Al$_{2}$GeTe [I-42d]; r2SCAN+rVV10 and r2SCAN; main Raman peak position 293 cm⁻¹; percent of the area under the Raman spectrum due to the strongest band 48; scattering efficiency of the strongest Raman line 2000 ×10⁻⁹ per cm per sr; Raman efficiency summed over all modes 4100 ×10⁻⁹ per cm per sr; isotropic average of the electronic dielectric tensor 10.04
BiCuOSe [P4/nmm]; r2SCAN; wavenumber shift per unit pressure of the highest-lying mode 5.6 cm-1/GPa; γ$_{i}$ of the highest-frequency mode 1.13; lowest mode gamma of vibrations at 50 cm-1 or higher 0.9; bulk modulus 85 GPa; vs experiment: bulk modulus 83 GPa (powder, synchrotron XRD in diamond anvil cell)
Ga$_{3}$AsSe$_{3}$ [Cm], electrons as charge carriers; HSE06 with spin–orbit coupling; maximum S²σ/τ at 300 K for abs(S) ≥ 100 μV/K 1.5 ×10¹⁰ W/(m K² s); maximum S²σ/τ at 600 K for abs(S) ≥ 100 μV/K 13 ×10¹⁰ W/(m K² s)
SrZrO3 [Pnma], at 300 K; r2SCAN; κ$_{L}$ along a 3.8 W/mK; lattice thermal conductivity along [010] 4.0 W/mK; κ$_{ph}$ ∥ c 3.7 W/mK; vs experiment: thermal conductivity 0.0226 W/(cm K) (ceramic, 298.2 K, 88% dense)
TiP [P6$_{3}$/mmc]; r2SCAN; resistivity ρ at 300 K 27.0 uOhm cm
Ca$_{2}$Mg(CO$_{3}$)$_{3}$ [P31c]; r2SCAN; average on-site IFC (Ca) 127 N/m; average on-site IFC (Mg) 159 N/m; average on-site IFC (C) 912 N/m; average on-site IFC (O) 400 N/m
MgZnSe$_{2}$ [Cm]; r2SCAN+rVV10 (remark: without LO-TO splitting); maximum zone-center phonon frequency (no LO-TO splitting) 309 cm⁻¹
SrTe$_{2}$F$_{10}$ [C2/c]; HSE06; optical dielectric constant 2.52; refraction index 1.59; birefringence δ 0.077; sub-bandgap reflectance 0.052; clamped-ion polarisability 14.4 Å³ per formula unit
Mn$_{2}$P$_{2}$O$_{7}$ [P2$_{1}$/c]; r2SCAN+U; O rms displacement from equilibrium along a, ⟨u_a²⟩^(1/2), at 298 K 0.105 Å; rms vibrational amplitude of O in the b direction at 298 K 0.108 Å; rms thermal displacement of O atoms parallel to c at 298 K 0.108 Å
Ca$_{2}$MoF$_{8}$ [C2/m]; r2SCAN+U; specific heat at constant volume at 298 K 0.700 kJ/(kg K)
ScGeNbO$_{6}$ [P4$_{2}$nm], 300 K; r2SCAN; lattice thermal conductivity along the a axis within a single 100 nm grain 6.9 W/mK; κ$_{L}$ ∥ b (within one 100 nm grain) 6.9 W/mK; c-axis κ$_{ph}$ within one 100 nm crystallite 5.8 W/mK
CdSnSbAs [I212121], at 300 K; r2SCAN+rVV10; lattice thermal conductivity along the a axis within a single 100 nm grain 2.2 W/mK; κ$_{L}$ ∥ b (within one 100 nm grain) 2.4 W/mK; c-axis κ$_{ph}$ within one 100 nm crystallite 1.9 W/mK